Task: estimate the PBEsol result for ZrTa3Si4 in Pmm2.
Answer: lattice parameter a 3.379 Å, cell length b 7.913 Å, unit cell dimension c 4.831 Å, theoretical density 9.596 g/cm^3, mean nearest-neighbour distance 2.645 Å and min. Ta–1NN distance 2.625 Å

Experiment gives SiC (3C (zinc blende), F-43m) at ambient pressure a highest zone-centre phonon of 797.5 cm⁻¹ (292 K, FTIR reflectance).
Q: What does PW91 give for 3C-SiC (at 5 GPa) (remark: without LO-TO splitting)?
A: The highest phonon wavenumber at q = 0 (without LO–TO splitting) is 794 1/cm.

Task: estimate the r²SCAN result for Ca$_{3}$Pt$_{3}$CdPb in R-3m, #166 (remark: doubtful: it relaxed to a cell whose proportions differ from the given one's by over 8%).
Answer: volume per atom 24.3 Å³ per atom

Task: estimate the LDA result for Mg$_{3}$Zn$_{2}$O$_{5}$ in I4/mmm, #139 (at 5 GPa).
Answer: volume per atom 9.0 Å³ per atom

Q: What does PET-OMat-S (machine-learned potential) give for LiNiO2 in P-4m2?
A: The min. optical phonon freq. at Γ (imag. as negative) is -70.27 1/cm.

Task: estimate the r2SCAN+rVV10 result for Cd$_{4}$S$_{2}$TeSe in P4mm, #99 (remark: doubtful: it relaxed to a cell whose proportions differ from the given one's by over 8%).
Answer: formation energy from the elements -0.60 eV atom⁻¹

Task: estimate the PET-OMat-S (machine-learned potential) result for Hg$_{2}$SSe in R3m, #160.
Answer: formation energy from the elements -0.15 eV atom⁻¹

Q: What does PBE give for a sheet of In4AlGaS6 (remark: doubtful)?
A: The ionization potential (IP) is 6.40 eV.

Task: estimate the PBE result for Sc$_{4}$InAl$_{2}$N$_{7}$ in R3m, #160.
Answer: effective mass of electrons 0.48 m₀

Task: estimate the PBEsol result for Ni$_{2}$GaAs in Pmc2$_{1}$, #26 (-1% biaxial strain in the (001) plane).
Answer: maximum first-shell bond length around gallium 2.506 Å and ε$_{⊥}$ (normal to the (001) plane) 1.153 %

Q: What does PET-OMAD-S (machine-learned potential) give for C$_{3}$Si$_{5}$ in C2/c, #15?
A: The volume per atom is 12.6 Å³ per atom.

Task: estimate the PBE result for Fe3CoPdNi in Amm2 (+1.5% uniaxial strain along [001]).
Answer: net magnetic moment μ 1.76 μ_B/atom

Q: What does LDA give for hexagonal YAlO$_{3}$ in P6$_{3}$/mmc, #194 (remark: doubtful: it includes the strain energy of another functional's geometry)?
A: The energy relative to the Pm-3m phase is 8.33 meV per atom.

In the lab, ZrGeO4 (I41/a) shows a volume of 10.41 Å³/atom (diffraction).
Q: What does PBEsol give for ZrGeO$_{4}$ in P-4m2, #115?
A: The volume per atom is 10.5 Å³ per atom.

Q: What does PBEsol give for a two-dimensional structure of PbSnGeSe$_{4}$?
A: The mean nearest-neighbour distance is 2.724 Å, the thickness t measured between outermost atomic centres is 10.46 Å, the lattice parameter a is 3.935 Å and the mean first-shell distance ⟨R⟩ for the Se site is 2.772 Å.

Task: estimate the PBE+D3 result for AlBP$_{2}$ in P-6m2, #187.
Answer: volume per atom 21.2 Å³ per atom

Q: What does r²SCAN give for Au6GaSb in Pmm2?
A: The D(E) averaged from about 0.2 eV below to about 0.2 eV above E$_{F}$ is 0.293 states/eV per atom.

Task: estimate the PBE+D3(BJ) result for CaCdPI in Pmm2, #25 (at 1 GPa) (remark: doubtful).
Answer: hole conductivity effective mass (directional harmonic mean) 1.963 m₀

Q: What does LDA give for SnSiGe$_{2}$ in R3m, #160 (+0.8% biaxial strain in the (0001) plane)?
A: The ε$_{⊥}$ (normal to the (0001) plane) is -0.350 %.

Q: What does PW91 give for MgZnGe$_{2}$O$_{6}$ in R3, #146?
A: The hole conductivity effective mass (directional harmonic mean) is 2.261 m₀.

Task: estimate the PBE result for Zn$_{3}$InScO$_{6}$ in R3m, #160.
Answer: hole conductivity effective mass (directional harmonic mean) 1.476 m₀

When Ag (Fm-3m) is measured, the volume is 17.06 Å³/atom (diffraction).
Task: estimate the PBE result for fcc Ag.
Answer: volume per atom 18.0 Å³ per atom

Task: estimate the PBE result for Co$_{2}$NiSi$_{6}$ in I4/mmm, #139 (-1% uniaxial strain along [110]).
Answer: lattice parameter a 3.787 Å, unit cell dimension c 16.20 Å, theoretical density 4.934 g/cm^3, mean nearest-neighbour distance 2.312 Å, min. Si–1NN distance 2.299 Å and maximum first-shell bond length around silicon 2.344 Å

Task: estimate the PET-MAD-S 1.6 (machine-learned potential) result for CsAlBrF2 in Imm2.
Answer: min. optical phonon freq. at Γ (imag. as negative) 16.77 1/cm

Task: estimate the PBE+U result for BaEu$_{2}$Zr$_{2}$S$_{7}$ in I4/mmm, #139.
Answer: formation energy from the elements -2.09 eV atom⁻¹

Q: What does PET-OMAD-S (machine-learned potential) give for In2PAs in Pm (Pm order with 56% unlike pairs)?
A: The formation energy from the elements is -0.20 eV atom⁻¹.

Q: What does PBEsol give for Li$_{2}$CdZnF$_{6}$ in R3, #146?
A: The static dielectric constant ε$_{0}$ is 8.8.

Q: What does PBE give for Mg$_{2}$SSe in P3m1, #156 (at 6 GPa)?
A: The hole conductivity effective mass (directional harmonic mean) is 0.665 m₀.

Task: estimate the LDA result for GeS in P6$_{3}$mc, #186 (remark: doubtful: it includes the strain energy of another functional's geometry).
Answer: total energy with respect to the NaCl-type structure 194.6 meV per atom

Q: What does PBEsol give for TaAl in P-6m2, #187 (remark: without LO-TO splitting)?
A: The highest phonon wavenumber at q = 0 (without LO–TO splitting) is 335 1/cm.

Task: estimate the optB88-vdW result for HfMoPb$_{2}$S$_{4}$ in P-6m2, #187 (+3% uniaxial strain along [1-100]).
Answer: volume per atom 23.5 Å³ per atom

Q: What does PBEsol give for Heusler MnPd2Al in Fm-3m?
A: The volume per atom is 14.1 Å³ per atom.